First-principles data

At the PBEsol level, ordered In0.25Ga0.75N in P-4m2, no. 115 shows a lowest optical phonon frequency at Γ (imaginary shown as negative) of 106.9 cm⁻¹, a mean κ_lat (T = 300 K) of 87.57 W/(m·K), a lattice thermal conductivity perpendicular to the c axis at 300 K of 101.6 W/(m·K), a c-axis lattice thermal conductivity at 300 K of 59.48 W/(m·K) and a κl,avg (300 K, no isotope scattering) of 99.71 W/(m·K). In experiments on In0.25Ga0.75N (alloy, P63mc), the thermal conductivity is 2.8 W/(m K) (film, 608 nm, 295 K, time-domain thermoreflectance).